Within HISS, UCoGa5 (P4/mmm) is found to have an electronic DOS in a window of about ±0.2 eV centered on the Fermi energy of 0.393 states/eV per atom.
CaFeOS (Cmc2$_{1}$) (lattice fixed to that of CaCoOS) was studied in PBEsol, where its electronic DOS in a window of about ±0.4 eV centered on the Fermi energy equals 0.600 states/eV per atom and its highest spin moment of any atom equals 2.739 μ_B.
Within GAM, Zr$_{5}$Ni$_{2}$Pt (P$\bar{4}$m2) is found to have an electronic DOS in a window of about ±0.2 eV centered on the Fermi energy of 1.006 states/eV per atom.
Ba$_{2}$Cu$_{6}$In (P$\bar{3}$m1) was studied in PET-OMat-S (machine-learned potential) (remark: without LO-TO splitting), where its highest Γ-point phonon frequency equals 157 cm-1.
Within HSE06, Mg$_{2}$Cd$_{2}$S$_{2}$TeSe (Pm) is found to have a calculated min. direct gap of 2.146 eV and a median optical excitation energy of 6.664 eV.
BaRu$_{2}$Ge$_{2}$ (Fddd) was studied in PBEsol, where its cell volume per atom equals 21.0 A^3/atom.
Within PBEsol, Ru$_{7}$Co$_{3}$ (P$\bar{6}$m2) is found to have a cell volume per atom of 12.5 A^3/atom.
Within HISS, a sheet of USbAsO6 (+2% biaxial strain in its plane) is found to have a calculated band gap of 4.60 eV.
Within GAM, CuRhF$_{6}$ (P$\bar{3}$1c) is found to have a highest spin moment of any atom of 0.740 μ_B.
La$_{5}$As$_{4}$P (R$\bar{3}$m) was studied in r²SCAN, where its ΔE$_{f}$ equals -1.85 eV atom⁻¹.
ZrNbSi$_{2}$Bi$_{2}$ (P4mm) (+1.2% axial strain in the [001] direction) was studied in r²SCAN, where its a-axis length equals 3.757 Å, its c lattice constant equals 8.784 Å, its ρ$_{calc}$ equals 8.817 g cm⁻³, its average nearest-neighbor distance equals 2.793 Å, its shortest center-to-vertex distance in the Si coordination polyhedron equals 2.656 Å and its longest Si bond length in the first coordination shell equals 2.814 Å.
Within PBEsol, SrGa$_{2}$ (P6/mmm) is found to have a cell volume per atom of 25.0 A^3/atom.
C$_{4}$H$_{24}$Cl$_{2}$N$_{8}$NiO$_{8}$Se$_{4}$ (P$\bar{1}$) was studied in rVV10, where its frequency of the lowest Γ-point optical mode (negative values denote imaginary frequencies) equals 45.04 cm-1.
Within SevenNet-0+D3(BJ) (machine-learned potential), cinnabar (HgS) (P3$_{2}$21) ((11$\bar{2}$0) in-plane biaxial strain of -0.75%) is found to have a cell volume per atom of 23.8 A^3/atom. Experimentally, unstrained HgS (P3221) has a volume of 23.55 Å³/atom (diffraction).
Within RPA@r2SCAN, Cr$_{8}$Ru (I4/mmm) is found to have a ΔE$_{f}$ of 0.05 eV atom⁻¹.
Within PBEsol+DMFT, RhSn$_{2}$ (Fm$\bar{3}$m) is found to have a max. long-lived d moment (PM state) of 0.014 μ_B, a highest instantaneous on-site magnetic moment of the d electrons of 1.108 μ_B and a quasi-particle mass in units of the bare band mass of 1.029.
Na$_{2}$BiFeO$_{4}$ (P2/m) was studied in r²SCAN, where its ρ$_{calc}$ equals 6.116 g cm⁻³, its average nearest-neighbor distance equals 2.207 Å, its a-axis length equals 5.730 Å, its lattice constant b equals 3.280 Å, its c lattice constant equals 5.738 Å and its β (conventional cell) equals 109.3 deg.
Within HSE06, Cs$_{3}$RbSe$_{2}$ (P$\bar{4}$m2) is found to have a calculated band gap of 2.54 eV.
Ce$_{2}$PdIn$_{8}$ (P4/mmm) (+3% axial strain in the [100] direction) was studied in PET-OMat-S (machine-learned potential), where its strain energy per atom equals 5.658 meV per atom and its uniaxial stress σ (positive in tension) equals 2.354 GPa.
La4Au3Pb (Pmm2) was studied in HSE06, where its calculated band gap equals 0.00 eV.
SiGe$_{4}$ (R$\bar{3}$m) was studied in PET-OMat-S (machine-learned potential), where its cell volume per atom equals 23.1 A^3/atom.
Fe$_{2}$Mn$_{3}$Pt$_{2}$Ni (Pmm2) ((001) in-plane biaxial strain of -1.5%) was studied in PBEsol, where its cell volume per atom equals 12.2 A^3/atom.
Within PBEsol+SOC, EuAuBi (P6$_{3}$/mmc) (lattice fixed to that of EuCuBi) is found to have a highest spin moment of any atom of 6.543 μ_B and a maximum absolute local orbital moment of 0.301 μ_B.
Within MACE-MPA-0 (machine-learned potential), LiBi$_{4}$Nb$_{3}$O$_{14}$ (C2/c) is found to have a ΔE$_{f}$ of -2.16 eV atom⁻¹.